Task: estimate the PBEsol result for SnSSe (space group Imma, No. 74).
Answer: computed band gap Eg 0.3 eV
Measurements on SnSSe (alloy, P-3m1) find a band gap of 1.59 eV (nanostructure, diffuse reflectance).

Q: What does PBEsol give for BaSr2Ti3O9 (space group P-3m1, No. 164) (remark: doubtful: it includes the strain energy of another functional's geometry)?
A: The formation energy is -3.3 eV atom⁻¹.

Task: estimate the PET-MAD-S 1.6 (machine-learned potential) result for the (11-20) surface of CdSnSbBi (space group R3m) (4.7 Å film).
Answer: surface energy 0.4 J m-2

Q: What does PBE+D3(BJ) give for a neutral Sb vacancy (V_Sb) (next to 3 Al and 1 In) in In2AlSb3 (space group P3m1, No. 156) (24-atom cell, from the pure elements) (remark: doubtful)?
A: The formation enthalpy is 2.8 eV.